Calculated properties

SevenNet-l3i5 (machine-learned potential) gives cubic CaO₆Pb₂Ti [#216] a mean atomic volume of 14 Å³/atom.
HSE06+D3 predicts that triclinic C₅H₆N₂O₄ [#2] (+3% (010) biaxial strain) has a d_max from O to its first coordination shell of 1.261 Å.
HSE06 gives tetragonal K₂O₄U [#139] a calculated lowest direct band-gap energy E_dir of 4.140 eV and a hole effective mass (harmonic mean over directions) of 4.255 m0.
r2SCAN+rVV10 gives tetragonal HgSeSn₄Te₄ [#107] ([110]–[001] shear strain: +4.5%) a DOS near EF (about ±0.2 eV) of 0.257 states/eV per atom.
r2SCAN gives tetragonal CdCu₈ [#139] a heat of formation of 0.0 eV per atom.
HSE03 gives Mn3ZnGe2 [P6/mmm] (on the lattice of Mn3SnGe2) a total magnetic moment per atom of 1.6 μB/atom.
GFN1-xTB (tight binding) gives tetragonal Ir₈Ni [#139] (-1.5% [100] uniaxial strain) a strain energy of 2.543 meV/atom and a σ (uniaxial, tension positive) of -3.638 GPa.
r2SCAN+rVV10 gives triclinic C₁₀H₁₄O₄Pt [#2] (-1% (001) biaxial strain) a mean atomic volume of 9 Å³/atom. Experimentally, unstrained C10H14O4Pt (P-1) has a volume of 9.54 Å³/atom (200 K, diffraction).
PBEsol+D3 predicts that monoclinic Cd₂O₈SiSn₂ [#12] (remark: doubtful) has a hole effective mass (harmonic mean over directions) of 1.329 m0.
rSCAN predicts that TiMn4Al [F-43m] (-1.5% biaxial strain in the (111) plane) has a DOS near EF (about ±0.2 eV) of 1.186 states/eV per atom, a strain energy of 6.016 meV/atom and a mean biaxial stress (tension positive) of -5.431 GPa.
r2SCAN gives monoclinic Bi₂Te₃ [#11] a mass density of 7.046 g/cc, a mean NN distance of 3.048 Å, an a-axis lattice constant of 7.744 Å, a unit-cell edge length b of 4.405 Å, a c of 11.06 Å and a cell angle beta (conventional cell) of 90.12 degrees. In experiments on Bi2Te3 (R-3m), the density is 7.73 g/cm³ (298 K).
rVV10 gives monoclinic AsBe₂P₃Sn₂ [#5] a mean atomic volume of 21 Å³/atom.